Computed values

Within revTPSS, the (11-20) surface of Cd2PI in P3m1 (10.9 Å thick layer) is found to have an ionization potential of 4.96 eV.

A two-dimensional crystal of Sn2Ge3S7Se3 was studied in DFT-PBE (remark: doubtful), where its ionization potential equals 5.99 eV.

Within rev-vdW-DF2, a sheet of GeSb2Se2Te2 in R3m (1 layer) (remark: doubtful) is found to have an ionization potential of 5.90 eV.

Within DFT-HSE06, the (11-20) surface of HfZr2S6 in P-3m1 (4.7 Å thick layer) is found to have an ionization potential of 5.66 eV.

The (100) surface of gallium(III) sulfide in Imm2 (7.3 Å thick layer) was studied in PBEsol+D3, where its ionization potential equals 6.20 eV.

A sheet of HfSn2Se6 in C2/m (1 layer) was studied in DFT-PBE, where its ionization potential equals 5.92 eV.

Within r²SCAN+D3(BJ), the (100) surface of indium oxide in C2/m (6.4 Å thick layer) is found to have an ionization potential of 6.80 eV. In experiments on In2O3 (Ia-3), the ionisation energy is 8.15 eV.

The (11-20) surface of Cd2SeTe in P3m1 (4.5 Å thick layer) was studied in DFT-PBE, where its ionization potential equals 5.71 eV.

Within DFT-PBE, the (010) surface of CuGaSSe in Cc (11.5 Å thick layer) is found to have an ionization potential of 5.20 eV.

The (100) surface of In3GaTe4 in I-42m (12.4 Å thick layer) was studied in HSEsol, where its ionization potential equals 5.37 eV.

The (11-20) surface of Ga2Al3As4Sb in R3m (4.1 Å thick layer) was studied in optB88-vdW, where its ionization potential equals 5.52 eV.

Within HSE06@PBE, the (111) surface of silicon (H-terminated 6.3 Å slab) is found to have an ionization potential of 5.27 eV.

Within HSE06@PBE, a two-dimensional crystal of SnPtS2Se2 in C2/m (2 layers thick) is found to have an ionization potential of 5.83 eV.

The (110) surface of beta-yttrium disilicate (5.4 Å thick layer) was studied in DFT-PBEsol, where its ionization potential equals 6.06 eV.

The (001) surface of potassium chloride (6.2 Å thick layer) was studied in DFT-PBEsol, where its ionization potential equals 6.25 eV. Measurements on KCl (Fm-3m) find an ionisation energy of 8.6 eV (slow-electron absorption).

The (11-20) surface of MgHgSe2 in P3m1 (4.3 Å film) was studied in PBE+D3, where its ionization potential equals 5.88 eV.

The (110) surface of gallium antimonide (8.8 Å thick layer) was studied in DFT-PBE, where its ionization potential equals 4.56 eV. In experiments on it, the ionisation energy is 4.76 eV (single crystal, (110) face, photoelectric threshold).

The (010) surface of GaAlP2 in Pmc2_1 (13.3 Å thick layer) was studied in PW91, where its ionization potential equals 5.48 eV.

Within DFT-PBEsol, the (11-20) surface of Ca3S2Se in P-6m2 (4.0 Å thick layer) is found to have an ionization potential of 5.22 eV.

Within rev-vdW-DF2, a two-dimensional crystal of antimony oxysulfide in C2/m (number of layers: 1) is found to have an ionization potential of 5.50 eV.

Within DFT-PBE, the (11-20) surface of Cd2SSe in P3m1 (6.4 Å thick layer) is found to have an ionization potential of 5.94 eV.

Within PBEsol+D3(BJ), a two-dimensional crystal of Hf2S3Se in Cm (2 layers thick) is found to have an ionization potential of 5.80 eV.

Within DFT-r2SCAN, the (11-20) surface of VSiC2 in P3m1 (7.8 Å thick layer) is found to have an ionization potential of 4.46 eV.

Within HSE06@PBE, a sheet of Ga2TeSe in P3m1 (2 layers) is found to have an ionization potential of 5.32 eV.